DFT results

compound & space group & system & functional & remark & result & measured \\
\hline
CdZn$_{4}$Se$_{5}$ & No. 119 & sheared by +1.5% between the [110] and [001] axes & GGA-PBE & - & hole mass (harmonic mean over directions) 0.207 m_e; energy relative to the unstrained cell 0.564 meV/atom; shear stress 0.481 GPa & - \\
cubic SRO & No. 221 & - & GGA-PBE & - & density of states within about 0.2 eV of the Fermi level 0.543 states/eV per atom; spin polarisation near the Fermi level 4.91 %; largest spin moment on one atom 0.916 μB & SrRuO3 (Pnma): ordered moment = 1.4 μB (for Ru, at a low temperature, by neutron diffraction, on a powder) \\
AlBNP & P3m1 & on the lattice of AlBNAs & r²SCAN & - & computed smallest direct gap 1.427 eV & - \\
AuBS$_{2}$ & No. 122 & - & rSCAN & - & computed band gap 1.72 eV & - \\
Sc3Y3AlN7 & Cm & - & PET-MAD-S 1.6 (machine-learned potential) & - & shear modulus (Hill average) 119.1 GPa; Young's modulus (Hill average) 286.7 GPa; Poisson's ratio (Hill average) 0.203; longitudinal speed of sound in a polycrystal 7.995 km/s; transverse speed of sound in a polycrystal 4.880 km/s; elastic Debye temperature 691.6 K & - \\
GeBi$_{3}$SbTe$_{7}$ & No. 156 & (0001)-plane biaxial strain: -1.5% & rVV10 & - & hole mass (harmonic mean over directions) 0.091 m_e; energy relative to the unstrained cell 3.141 meV/atom; mean in-plane stress, positive in tension -1.003 GPa & - \\
NbW$_{3}$CN$_{3}$ & No. 8 & (001)-plane biaxial strain: -3% & GGA-PBE & - & longest distance from Nb to its first shell of neighbours 2.208 Å; strain normal to the (001) plane 1.909 % & - \\
In3SbP2 & I-4m2 & - & LDA+SOC & without LO-TO splitting & highest zone-center phonon 304 cm⁻¹ & In3SbP2 (alloy, F-43m): highest zone-centre phonon = 295 cm⁻¹ (film, room-temperature Raman scattering) \\